compound & symmetry & system & theory & remark & result & experiment \\
\hline
CoRhRu & I4mm & (100) surface plane, slab thickness = 9.2 Å & DFT-HSE06 & - & density of states within about 0.2 eV of the Fermi energy 0.554 states/eV per atom; spin polarization ratio near the Fermi energy -4.78 %; largest single-site spin moment (m$_{max}$) 2.330 μB & - \\
Ga$_2$SbS$_4$ & I4/m & Ge-for-Sb substitution, substituted fraction x = 1/4 & LAK & doubtful: it includes the strain energy of another functional's geometry & substitutional energy 0.06 eV & - \\
Hf3Ti5Si8 & Pm & - & DFT-r2SCAN & - & cell length a 6.662 Å; unit cell dimension b 3.686 Å; length of lattice vector c 10.16 Å; conventional unit cell angle β 90.17 ° & - \\
SnIn$_2$AgSr & I4mm & (100) surface plane, slab thickness = 9.2 Å & DFT-r2SCAN & doubtful & density of states within about 0.2 eV of the Fermi energy 0.502 states/eV per atom & - \\
Cr$_2$O$_3$ & - & thin film exposing the (010) face, ~8 Å thick, outermost Cr replaced by Mn & MS-B86bl & - & density of states within about 0.2 eV of the Fermi energy 0.196 states/eV per atom; spin polarization ratio near the Fermi energy 100 %; largest single-site spin moment (m$_{max}$) 3.817 μB & - \\
MnGeO$_3$ & C2/c & - & DFT-r2SCAN & not the ground state & largest single-site spin moment (m$_{max}$) 4.376 μB & ordered moment 4.29 μB (for Mn, 4 K, neutron powder diffraction) \\
AuAgFr$_2$Cl$_6$ & I4/mmm & neutral vacant Cl site (next to 1 Ag), calculated in a cell of 30 atoms & DFT-PBEsol & doubtful & net magnetic moment of the simulation cell (spin only) 0.098 μB; largest single-site spin moment (m$_{max}$) 0.034 μB & - \\
Nb14VPt & P4/mmm & Mo substituting for Nb (site 1 of 5), 1 in 28 & DFT-PBEsol & - & substitutional energy -0.21 eV & - \\
Pb$_4$SSe$_3$ & Pmm2 & neutral Se self-interstitial, calculated in a cell of 32 atoms & r2SCAN+rVV10 & - & maximum atomic displacement in the host lattice 3.460 Å & - \\
Al$_5$Ga$_3$As$_4$Sb$_4$ & R3m & Bi-for-Sb substitution (site 4 of 4), substituted fraction x = 1/12 & DFT-r2SCAN & - & substitutional energy 0.68 eV & - \\
ClMoO₅PRb & P4/nmm, No. 129 & - & DFT (LDA) & - & calculated bandgap energy 0.16 eV & - \\
Sn$_4$Rh & P4/nbm & (101) surface plane, slab thickness = 8.5 Å & DFT (LDA) & - & work function φ 4.53 eV & - \\